Simulation summary

| Compound | Space group | System | Functional | Remark | Result | experiment |
|---|---|---|---|---|---|---|
| CdAlAsS | R3m | - | HSE | - | theoretical minimum vertical band gap 2.145 eV; harmonic mean of the directional hole effective masses 0.287 m_e | - |
| KCO₂H | Cmcm, #63 | - | GW (G0W0 from r2SCAN) | - | theoretical minimum vertical band gap 8.283 eV | - |
| tetragonal SrTiO₃ | I4/mcm, #140 | [110]–[001] shear strain: +3.6% | DD-RSH-CAM | - | theoretical minimum vertical band gap 4.351 eV | unstrained SrTiO3 (perovskite, I4/mcm): band gap = 3.26 eV (single crystal, 3 K, optical absorption) |
| CaAg₂TiS₄ | I-4, #82 | - | HSE | - | theoretical minimum vertical band gap 2.786 eV | - |
| LaScO2S | P4mm | - | WC | - | theoretical minimum vertical band gap 3.344 eV | - |
| Cd₅HgSe₄Te₂ | P3m1, #156 | under uniaxial strain of +1.5% in the [11-20] direction | M06-2X | - | theoretical minimum vertical band gap 2.929 eV | - |
| ZnTeO₄ | P2/c, #13 | +3.6% equibiaxial strain in (010), other strain components zero | HSE | - | theoretical minimum vertical band gap 2.611 eV; energy difference ΔE with respect to the unstrained lattice 30.18 meV per atom; mean biaxial stress (tension positive) 10.91 GPa | - |
| wurtzite GaN | - | [1-100]–[11-20] shear strain: +4.5% | HISS | - | theoretical minimum vertical band gap 4.087 eV; energy difference ΔE with respect to the unstrained lattice 9.001 meV per atom; shear component of the stress tensor 5.747 GPa | unstrained GaN (P63mc): band gap = 3.4 eV (bulk) |
| CsIF6 | R-3 | - | HISS | - | theoretical minimum vertical band gap 5.814 eV | - |
| wurtzite CdS | P63mc | - | PBEsol+D3(BJ) | - | theoretical minimum vertical band gap 1.032 eV | band gap = 2.4 eV (bulk) |
| Pb₄SnS₅ | R-3m, #166 | - | LAK | - | theoretical minimum vertical band gap 0.774 eV | - |
| IrSbP | P2₁/c, #14 | (001) plane strained biaxially by -3% | r²SCAN | - | theoretical minimum vertical band gap 1.157 eV | - |
| Mg2InGa3O8 | R-3m | - | r²SCAN | - | theoretical minimum vertical band gap 3.432 eV | - |
| BaIrRhO₆ | P312, #149 | under uniaxial strain of -0.5% in the [0001] direction | HISS+SOC | doubtful | theoretical minimum vertical band gap 0.482 eV | - |
| Zr3S3Se2Te | Cm | +1.5% biaxial strain in the (001) plane, other dimensions held | r2SCAN+D3(BJ) | - | theoretical minimum vertical band gap 0.633 eV | - |
| Sr₃AsBr₃ | Pm-3m, #221 | - | TASK | - | theoretical minimum vertical band gap 2.836 eV | - |
| K₂TlPO₄ | I-42m, #121 | - | HSEsol | - | theoretical minimum vertical band gap 4.829 eV; harmonic mean of the directional hole effective masses 1.371 m_e | - |
| Ag2SI4 | I4/m | - | r2SCANh | - | theoretical minimum vertical band gap 2.239 eV | - |
| ZrTiTe4Br4 | C2 | - | HSE06+D3(BJ) | - | theoretical minimum vertical band gap 0.536 eV; harmonic mean of the directional hole effective masses 0.741 m_e | - |
| Cs₂K₃NaH₄F₂ | C2, #5 | (001) plane strained biaxially by +0.5% | r²SCAN | - | theoretical minimum vertical band gap 3.627 eV | - |
| CdInGaSe₂Te₂ | C2, #5 | under uniaxial strain of +2.4% in the [001] direction | HSE | - | theoretical minimum vertical band gap 1.750 eV | - |
| ZrSe₂ | P2₁/m, #11 | at the lattice parameters of ZrS₂ | r²SCAN | - | theoretical minimum vertical band gap 0.756 eV | unstrained ZrSe2 (P-3m1): smallest direct gap = 1.61 eV |
| K2GeCl6 | I4/m | +4.5% shear strain between [100] and [001] | N12 | - | theoretical minimum vertical band gap 2.132 eV | - |
| Si₂CN₄ | Aea2, #41 | under uniaxial strain of -2.4% in the [100] direction | GGA-PBEsol | - | theoretical minimum vertical band gap 4.289 eV | - |